Calculated properties

* gas-phase dissociative ionization e⁻ + SiCl2(NCMe) → SiCl2⁺ + MeCN + 2 e⁻, NCMe: acetonitrile: CCSD(T)//ωB97X-D3(BJ) (remark: not checked against measurements) reaction threshold energy from thermochemistry at 0 K 10.01 eV
* gas-phase reaction BBr3(NCMe) → BBr3 + MeCN, NCMe: acetonitrile: ωB97M-V//PBE0-D3(BJ) (remark: this method missed its lab check) BDE at 298 K 43.8 kJ/mol, ΔG (298 K, 1 bar) -2 kJ/mol, ΔG (500 K, 1 bar) -35 kJ/mol, ΔG (700 K, 1 bar) -68 kJ/mol
* amorphous indium zinc oxide with an atomic In:Zn ratio of 1:1, O atom (bonded to 3 In and 1 Zn at 1.97 to 2.50 Å), defect-free, quenched sample 1: DFT (r2SCAN) (remark: such values missed their lab check; a learned potential made the glass) ¹⁷O quadrupolar coupling constant C_Q -2.46 MHz, asymmetry parameter η of the electric field gradient tensor 0.76
* amorphous In-Ga-Zn-O (In:Ga:Zn = 5:1:3), O atom (bonded to 2 In and 1 Ga; 3.45 Å from the defect) at interstitial H (charge +1; as a hydroxyl; nearest metals Zn at 2.4 Å, In at 2.5 Å, In at 2.8 Å, In at 3.0 Å and In at 3.1 Å): DFT (r2SCAN) (remark: not checked against measurements; a learned potential made the glass; without the cell's charged background, about 0.2 eV higher per unit of positive charge; with the core hole its sign may differ) initial-state ΔBE(O 1s) vs. the O mean in the defect-free film 0.06 eV, ΔE_B(O 1s, initial state) with respect to the same site in the defect-free cell 0.05 eV
* bare Cu(111) slab, surface Cu atom (bonded to 9 Cu, and to Cl of the adsorbate; level with the adsorbate-free surface's top heavy atom; one of 3 alike) beside reacted SiHCl3 (split into Cl2HSi (on Cu) and Cl (on Cu)), coverage 1.14 per nm²: r2SCAN ΔSCF on r2SCAN+rVV10 geometries (remark: its lab check passed, but had no case like this; other products may be lower) Cu 2p3/2 XPS peak position on a Fermi-referenced binding-energy scale calibrated with one measured line 932.56 eV, Cu 2p3/2 core-level shift with respect to the substrate line -0.24 eV, Cu 2p3/2 core-level shift excluding final-state screening, relative to the same line of the substrate -0.34 eV, final-state (screening) contribution to the Cu 2p3/2 binding energy shift from the substrate line 0.10 eV
* otherwise H-covered 4H-SiC(0001), reaction N2(g) → N2* (addition to dangling bonds; one N atom bonds to each site) at two neighbouring top atoms (bare Si and bare Si), 0.98 nm² cell: r2SCAN+rVV10 (remark: not checked against measurements; its electronic state is in doubt) reactant adsorption energy (negative if bound) -0.08 eV, E_rxn (product vs. separated reactants) -0.63 eV
* (0001) face of alpha-quartz SiO2 bearing 9.7 geminal silanols per square nanometer, etch step (*O)SiF3 + PF5(g) → *OPF4 + SiF4(g) (PF5 breaking the last Si-O back bond; once the site has reacted with 1 HF), 1.44 nm² cell: HSE06-D3(BJ)//r2SCAN+rVV10 with a ωB97M-V cluster correction (remark: r2SCAN+rVV10 missed its lab check on barriers; other bonds change too; the saddle covers only part of the step) E_a,rev (from adsorbed products) 1.05 eV
* reaction C2F3I(g) + e⁻ → CF2CI(g) + F⁻(g), parent molecule: trifluoroiodoethylene: ωB97M-V//ωB97X-D3(BJ) (remark: not checked against measurements) reaction threshold energy from thermochemistry at 0 K 1.63 eV
* Mo(110) (clean surface), reaction EtSH → C2H5S* + H* (by C-H scission; EtSH = ethanethiol), 1.12 nm² cell, gas at 10 Pa: transition-state theory on r2SCAN+rVV10 (remark: this method missed its lab check on sticking probabilities; assumes that the H is carried off; with estimated vibrations) log10 of the net rate per site in s⁻¹ at 150 °C, ignoring competing reactions 4.5, log10 of the net rate per site in s⁻¹ at 250 °C, ignoring competing reactions 4.5, log10 of the net rate per site in s⁻¹ at 350 °C, ignoring competing reactions 4.4, log10 of the net rate per site in s⁻¹ at 450 °C, ignoring competing reactions 4.4
* amorphous In-Ga-Zn-O (In:Ga:Zn = 3:1:2), In atom (with a share of the trapped electrons; neighbours O at 2.10, 2.12, 2.29 and 2.55 Å; nearest metal In at 2.84 Å; 2.72 Å from the defect) at interstitial H (charge -1; as a hydroxyl; nearest metals Ga at 2.4 Å, In at 2.6 Å, Zn at 2.7 Å, In at 2.7 Å and In at 2.9 Å): HSE06 ΔSCF on r2SCAN geometries (remark: not checked against measurements; a learned potential made the glass; metals trap two of the electrons, and in HSE06 such forms are almost never as stable as charge +1; includes a lasting rearrangement of the glass; without the cell's charged background, about 0.2 eV higher per unit of positive charge) ΔBE(In 3d) relative to the In mean in the defect-free film -0.10 eV
* amorphous In-Ga-Zn-O (In:Ga:Zn = 4:1:1), O atom (bonded to 1 In, 1 Ga and 1 Zn; 3.29 Å from the defect) at an O vacancy holding one H (charge -1; as H on metal; the missing O was bonded to 2 In, 1 Ga and 1 Zn; nearest metals Zn at 1.8 Å, In at 1.8 Å, Zn at 2.5 Å, In at 2.7 Å and In at 3.5 Å): HSE06 on r2SCAN geometries (remark: such values missed their lab check; a learned potential made the glass; it may ionize in a larger cell; metals trap two of the electrons, and in HSE06 such forms are almost never as stable as charge +1) ¹⁷O quadrupolar coupling constant C_Q 6.03 MHz
* SrCu2Si2 [I4/mmm]: DFT (PBEsol) lattice parameter a 4.1356 angstrom, lattice parameter c 9.8301 angstrom [measured: a = 4.2 Å]